First-principles data

compound & space group & case & method & volume [Å³ per atom] & experimental value \\
\hline
HfSnSi2O8 & Immm & - & GGA-PBEsol & 10.1 & - \\
Na$_3$Cu$_2$ & P4/mmm & P = 2 GPa & GGA-PBEsol & 20.2 & - \\
Ho4DyMn2Sb & I4/mcm & - & GGA-PBE & 25.1 & - \\
Y2PtZn & P4/mmm & -0.5% biaxial strain in the (001) plane & GGA-PBE & 22.1 & - \\
Mn$_2$Co$_3$Pt$_3$ & Pmm2 & - & GGA-PBEsol & 12.6 & - \\
ordered Ga$_{0.5}$Al$_{0.5}$P & R3m & ordering with R3m symmetry, 50% of pairs unlike & GFN1-xTB (tight binding) & 21.9 & - \\
ordered Ga$_{1.5}$In$_{0.5}$O$_3$ & Cm & - & RPBE & 12.8 & - \\
HfZr3N4 & P-3m1 & - & MACE-MPA-0 (machine-learned potential) & 12.1 & - \\
ZnScAlO4 & R3m & at 4 GPa & GGA-PBEsol & 10.6 & - \\
PbCdSeTe & R3m & +1.2% equibiaxial strain in (10$\bar{1}$0) & GGA-PBE & 29.6 & - \\
trigonal C1 Mo1 N3 Ta1 V2 & No. 156 & (0001) plane strained biaxially by -2.4% & GGA-PBE & 9.4 & - \\
InGaAsSb & R3m & - & LAK & 30.4 & - \\
Mg$_2$Zn$_2$TeSe$_3$ & Fmm2 & +0.75% equibiaxial strain in (001) & GGA-PBE & 27.0 & - \\
ordered W$_{0.25}$Mo$_{0.75}$S$_2$ & Imm2 & - & DFT-LDA & 16.8 & - \\
ZrTi$_2$PtSi$_4$ & Pm & - & GGA-PBEsol & 15.4 & - \\
K$_2$WCl$_6$ & Fm$\bar{3}$m & - & GGA-PBE & 27.7 & - \\
ordered Zr$_{0.25}$Ti$_{0.75}$O$_2$ & Cmmm & - & GGA-PBE & 11.3 & - \\
TaNbMn2Ru4 & R-3m & -3% biaxial strain in the (0001) plane & GGA-PBE & 14.3 & - \\
SiSn & Pm-3m & - & GGA-PBE & 21.2 & - \\
wurtzite AlN & P63mc & - & GGA-PBE & 10.6 & volume 10.43 Å³/atom (diffraction) \\
TlAs & Pm$\bar{3}$m & - & SevenNet-0 (machine-learned potential) & 25.1 & - \\
Hg$_4$Zn$_4$S$_5$Se$_3$ & Cm & - & r²SCAN & 23.8 & - \\
SnSi$_2$ & I4/mmm & P = 3 GPa & GFN1-xTB (tight binding) & 16.4 & - \\
Ti$_2$CN & R$\bar{3}$m & +2% equibiaxial strain in (0001) & GGA-PBEsol & 9.9 & - \\
ordered Hf$_{0.5}$Ti$_{0.5}$C & P4/mmm & - & GGA-PBEsol & 11.2 & - \\
HfZr2TiO8 & Cm & -0.75% biaxial strain in the (010) plane & PET-OMat-S+D3(BJ) (machine-learned potential) & 13.4 & - \\
Hf$_2$SnGeO$_8$ & Cmmm & -0.75% equibiaxial strain in (010) & r²SCAN & 11.4 & - \\
ZrMo3C2N2 & P-3m1 & +1% biaxial strain in the (11-20) plane & GGA-PBEsol & 10.8 & - \\
ZrGeO4 & I-4m2 & - & GGA-PBE & 12.8 & ZrGeO4 (I41/a): volume 10.41 Å³/atom (diffraction) \\
ZrMoS$_4$ & P$\bar{6}$m2 & -2.4% equibiaxial strain in (0001) & PBE+D3(BJ) & 18.6 & - \\
Zr$_3$MoC$_4$ & C2/m & +1.5% [001] uniaxial strain & GGA-PBEsol & 12.1 & - \\
CaCu5-type LaNi$_5$ & - & - & GGA-PBEsol & 13.7 & volume 14.42 Å³/atom (diffraction) \\